Simulation summary

Crystal & Symmetry & System & Theory & Remark & Result & observed \\
\hline
SiO$_2$ & Ia$\bar{3}$d & - & HSE06 & - & calculated band gap 7.59 eV & SiO2 (phase not stated): band gap 9.0 eV (300 K) \\
NbVO5 & Pnma & (101) surface & r2SCAN+rVV10 & - & semilocal electron affinity 6.03 eV; semilocal ionisation energy 8.81 eV & - \\
Cu16Sb2Si7Se23 & P1 & - & r2SCANh & - & volume 21.2 Å³ per atom & - \\
TiSi$_2$O$_6$(100) surface & C2/c & - & r²SCAN & - & surface energy 0.76 J/m² & - \\
InPO$_4$ & Pnma & - & r²SCAN & - & density 4.67 g/cm³; energy above competing phases 6 meV/atom; cohesive energy 5.10 eV/atom & InPO4 (Cmcm): density 4.9 g/cm³ \\
Li$_2$Nb$_3$Ga$_7$O$_2$(001) surface & Pmma & - & r²SCAN & - & surface energy 0.55 J/m² & - \\
Sc2TaGaC2 & P63/mmc & - & r²SCAN & - & density 6.91 g/cm³; cohesive energy 6.42 eV/atom; states at Fermi level 0.423 per eV per atom & - \\
TiGaAl$_2$(112) surface & I4/mmm & sites: 1 & RPA, on RPBE's structures & - & adsorption energy of H in the RPA -0.30 eV; adsorption energy of N in the RPA -1.22 eV; adsorption energy of H less that of N in the RPA 0.92 eV & - \\
triclinic HfNbO₄ & P1̄, no. 2 & - & r²SCAN & the magnetic order is undecided & largest atomic moment 0.47 μB; magnetisation 0.17 T; size of the spin polarisation at Fermi level 100 %; lead of parallel spins over the best other order 0.0 meV per magnetic atom & - \\
Pb2AlPaO6 & R3 & - & r²SCAN & - & formation energy -2.60 eV per atom & - \\
Sr$_2$CuO$_3$ & Immm & - & r2SCAN+U & - & shear modulus 61 GPa; Young's modulus 154 GPa & - \\
NiHf$_{11}$O$_{24}$ & P2 & - & r²SCAN & - & formation energy -3.50 eV per atom & - \\
ZnGaAlO$_4$ & Imma & - & r²SCAN & - & shear modulus 98 GPa; Young's modulus 253 GPa & - \\
Mg2GeO4 & P4122 & - & r2SCANh & - & volume 10.2 Å³ per atom & Mg2GeO4 (Fd-3m): volume 10.01 Å³/atom (diffraction) \\
BaGeN$_2$ & Cmce & carriers: electrons & HSE06 with spin-orbit coupling where it matters, over all directions & - & electron effective mass 0.35 electron masses & - \\
CuScTi$_2$N$_4$(01$\bar{1}$2) surface & P$\bar{3}$m1 & - & r²SCAN & - & ionization energy 4.42 eV & - \\
Co5Au2Al6 & R-3m & - & r²SCAN & - & shear modulus 81 GPa; Young's modulus 208 GPa & - \\
ordered Na$_{0.5}$Li$_{0.5}$ScTe$_2$ & P$\bar{3}$m1 & start: r²SCAN & G0W0 from r2SCAN & - & least direct gap by G0W0 from r2SCAN 2.48 eV; excess of the least direct gap over the band gap by G0W0 from r2SCAN 0.68 eV & - \\
Ba2Sr2CuAsS3 & P63/mmc & (11-20) surface & r²SCAN & - & surface energy 0.79 J/m² & - \\
ScMoAl & Pnma & - & r²SCAN & - & bulk modulus 109 GPa & - \\
ordered CdSe$_{0.75}$S$_{0.25}$ & P$\bar{4}$3m & Br$_{Se}$ & the study of a defect (r2SCAN, against HSE06's band edges) & - & defect's formation energy in mid-gap, under the growth that favours it -0.38 eV & - \\
CaMgCd$_2$S$_4$(010) surface & Pc & - & r2SCAN+rVV10 & - & ionization energy 5.75 eV & - \\
CaMg$_2$SbI$_3$ & P$\bar{3}$m1 & - & r²SCAN & - & volume 35.8 Å³ per atom & - \\
Ge$_9$Se$_{16}$F$_4$ & P1 & - & G0W0 from r2SCAN & - & calculated band gap by G0W0 2.98 eV & - \\